Experiment gives unstrained La2O3 (hexagonal, P-3m1) a band gap of 5.8 eV. With WC, we obtain for hexagonal La2O3 in #164 (+1.5% [1-100] uniaxial strain) a theoretical band gap of 3.7 eV. With DSH, we obtain for Mg2AsSbO6 in R-3 a theoretical band gap of 3.7 eV. Calculations on HgSiF6 in #148 with WC yield a theoretical band gap of 3.0 eV. Calculations on Pd2AuAl3 in #123 with hybrid DFT (HSE06) yield a theoretical band gap of 0.0 eV. Calculations on Cs4KClI4 in #71 with optB86b-vdW yield a theoretical band gap of 3.8 eV. With HSE12s, we obtain for Nb2W in I4/mmm a theoretical band gap of 0.0 eV. Calculations on Bi2AsS2 in #12 with DFT (r2SCAN) yield a theoretical band gap of 0.5 eV. With hybrid DFT (HSE06), we obtain for Ga2AlBP4 in #160 (in the Ga2AlBAs4 lattice) a theoretical band gap of 1.3 eV. With DFT (r2SCAN), we obtain for ZrWV2 in #225 a theoretical band gap of 0.0 eV. With hybrid DFT (HSE06), we obtain for Mg3Zr2Ru in P4/mmm a theoretical band gap of 0.0 eV. With GW (G₀W₀@HSE06), we obtain for Ni2GeO6 in C2/m a theoretical band gap of 3.3 eV. Calculations on AgIn2PS2 in #119 (in the AgIn2AsS2 lattice) with hybrid DFT (HSE06) yield a theoretical band gap of 1.1 eV. When In2O3 (Ia-3) is measured, the band gap is 2.7 eV (300 K, indirect). Calculations on In2O3 in Pnma with DSH+SOC yield a theoretical band gap of 2.3 eV. With AM05, we obtain for Nb2Ni3Co in R-3m a theoretical band gap of 0.0 eV. Calculations on La2Rh4Zn5In in #65 with HSEsol yield a theoretical band gap of 0.0 eV. Calculations on Cu2AlBSe4 in #82 (+3% [001] uniaxial strain) with evGW0@PBEsol yield a theoretical band gap of 2.4 eV. When BaSi2 (Pnma) is measured, the band gap is 1.24 eV (diffuse reflectance). With vdW-DF3-opt2, we obtain for BaSi2 in P4332 a theoretical band gap of 0.0 eV. With r²SCAN50, we obtain for Sn5S2Se3 in #139 (in the Pb5S2Se3 lattice) (remark: doubtful: the cells may differ in a second way, such as a distortion that only some of them made, so their differences needn't come from the stated change) a theoretical band gap of 1.5 eV. With hybrid DFT (HSE06), we obtain for Mg2ZnSSe2 in #44 a theoretical band gap of 3.3 eV. Calculations on SnSi2 in #119 with evGW0@r²SCAN yield a theoretical band gap of 0.7 eV. In the lab, RuSi (P213) shows a band gap of 0.26 eV (electrical transport). With WC, we obtain for CsCl-type RuSi in #221 a theoretical band gap of 0.0 eV. With DFT-PBEsol, we obtain for ScBiSbInO6 in #146 a theoretical band gap of 2.7 eV. With TASK, we obtain for InAl2PAs2 in #156 a theoretical band gap of 1.9 eV. Calculations on CoBr3 in #12 with PBEsol+DMFT yield a theoretical band gap of 0.8 eV.